DFT results

| Crystal | Space group | Case | Method | Remark | Result | measured |
|---|---|---|---|---|---|---|
| MgPt$_3$ | Cmmm, no. 65 | - | PET-OMat-S (machine-learned potential) | - | arithmetic mean of the Voigt and Reuss shear moduli 63.46 GPa; E$_{Hill}$ 170.2 GPa; VRH Poisson's ratio 0.341 | - |
| zincblende MgTe | - | Bi$_{Mg}$ center, sublattice concentration 1/16 | DFT (PBEsol) | doubtful | substitutional energy 3.13 eV | - |
| cubic SnTe | - | S$_{Te}$ center, S doping level: 3.7% | TM | - | computed widest DOS gap near the Fermi level E$_F$ 0.340 eV | undoped SnTe (NaCl type, Fm-3m): band gap = 0.3 eV |
| Ti$_4$CP$_2$N | P$\bar{3}$m1, no. 164 | (11$\bar{2}$0) face, 4.7 Å slab | DFT (PBEsol) | - | WF 4.07 eV | - |
| Ti2ZnSn | I4/mmm | - | DFT (r2SCAN) | - | cell length a 4.055 Å; unit-cell parameter c 8.281 Å; ρ$_{calc}$ 6.826 g/cm^3; average nearest-neighbour interatomic distance 2.867 Å; shortest nearest-neighbor distance 2.867 Å | - |
| LaPt$_3$Al$_2$ | Cmcm, no. 63 | (110) face, 6.3 Å slab | hybrid DFT (HSE06) | - | WF 3.69 eV | - |
| Y2PdGe | Amm2 | (010) surface, 3.9 Å film | HSE12 | doubtful: it includes the strain energy of another functional's geometry | surface energy per unit area 1.30 J/m^2 | - |
| Ta$_2$W$_2$MoS$_{10}$ | Cm, no. 8 | two-dimensional crystal, 2 ML | HISS | doubtful | computed energy band gap 0.32 eV | - |
| K$_2$NaRhH$_6$ | P$\bar{3}$m1, no. 164 | - | DD-RSH-CAM | - | computed widest DOS gap near the Fermi level E$_F$ 6.301 eV; computed HOMO-LUMO gap 6.301 eV | - |
| Pd8AgZn2 | C2/m | - | DFT (PBEsol) | - | compression modulus 180 GPa | - |
| HfTi3Al2 | P-3m1 | Zr substituting for Ti (14-fold site), 5.56% Zr | r2SCAN+SOC | - | near-Fermi-level density of states (DOS, window half-width ≈ 0.4 eV) 0.917 states/eV per atom | - |
| α-NiMoO4 | C2/m | Cr substituting for Ni (site 2 of 2), 1 in 4 | OFR2 | - | total magnetization of the cell 8 μ_B; largest local spin magnetic moment μ$_{spin}$ 2.614 μ_B | - |
| HfS2 | - | sheet | hybrid DFT (HSE06) | - | cell length a 3.649 Å; thickness excluding van der Waals radii 2.866 Å | - |
| NaLaSe2 | R-3m | (11-20) surface, 13.0 Å film | DFT (LDA) | - | EA 2.94 eV | - |
| TaSe$_2$ | Cmcm, no. 63 | - | DFT (LDA) | - | computed energy band gap 0.00 eV | TaSe2 (P63/mmc): band gap = 0 eV (a metal, no gap) |
| Mo2V2S7Se | P3m1 | neutral Mo-on-V antisite (next to 6 S), 36-atom cell, from the pure elements | MACE-MPA-0 (machine-learned potential) | doubtful: it includes the strain energy of another functional's geometry | E$_{form}$ 0.03 eV | - |
| ZrPd$_5$Zn$_4$ | P4/mmm, no. 123 | - | SevenNet-0 (machine-learned potential) | doubtful: it relaxed to a cell whose proportions differ from the given one's by over 8%; without LO-TO splitting | highest Γ-point phonon frequency 163 cm-1 | - |
| Sr2ZnGa2 | C2/m | (010) surface, 4.7 Å film | HSE12 | - | near-Fermi-level density of states (DOS, window half-width ≈ 0.2 eV) 0.437 states/eV per atom | - |
| In$_2$AlPAs$_2$ | P$\bar{3}$m1, no. 164 | - | DFT (r2SCAN) | - | near-Fermi-level density of states (DOS, window half-width ≈ 0.4 eV) 0.411 states/eV per atom | - |
| TiTa8 | I4/mmm | (100) surface, 14.7 Å film | r2SCAN+SOC | - | WF 3.79 eV | - |
| LiCrBr$_4$ | P2/m, no. 10 | - | DFT (r2SCAN) | - | directionally averaged hole effective mass (harmonic mean) 1.224 m₀; largest local spin magnetic moment μ$_{spin}$ 2.852 μ_B | - |
| MgCu$_2$Zn$_{10}$ | P$\bar{1}$, no. 2 | V$_{Cu}$ (q = 0) center, 26 atoms/cell | HISS | - | near-Fermi-level density of states (DOS, window half-width ≈ 0.4 eV) 0.250 states/eV per atom | - |
| CaCu$_2$Zn$_2$ | I4/mmm, no. 139 | (100) face, 4.1 Å slab | hybrid DFT (HSE06) | doubtful: it includes the strain energy of another functional's geometry | surface energy per unit area 0.86 J/m^2 | - |
| NbRh$_8$ | I4/mmm, no. 139 | - | r2SCAN+rVV10 | - | near-Fermi-level density of states (DOS, window half-width ≈ 0.2 eV) 1.036 states/eV per atom | - |